Simulation summary

| Compound | Space group | Functional | Mean atomic volume [Å³/atom] | experiment |
|---|---|---|---|---|
| NbGa | I41/amd | PET-OMat-S (machine-learned potential) | 16.9 | - |
| orthorhombic Ti3CN2 | Cmcm | MACE-MPA-0 (machine-learned potential) | 9.7 | - |
| triclinic Sn4PdNi2 | P1 | PBEsol | 18.4 | - |
| Ag2GeTe3 | Cmc21 | HSE06 | 31.5 | - |
| rhombohedral zinc metasilicate (ZnSiO3) | R3m | r2SCAN | 9.4 | ZnSiO3 (C2/c): volume = 11.05 Å³/atom (diffraction) |
| rhombohedral SnLu4Ge3O14 | R-3m | r2SCAN | 11.2 | - |
| Au4Ag2Sn3 | C2/m | r2SCAN | 20.4 | - |
| CuAgAl2S2Te2 | P1 | PET-OMat-S (machine-learned potential) | 24.4 | - |
| tetragonal Ni8Rh4WNb3 | I4/mmm | HSE06 | 12.7 | - |
| Ba3Sr3Au4Zn4As8 | C2/m | PBEsol | 24.4 | - |
| Cu5Sn | R32 | HSE06 | 13.6 | - |
| CsRbMgFeH6 | P3m1 | PBEsol | 15.4 | - |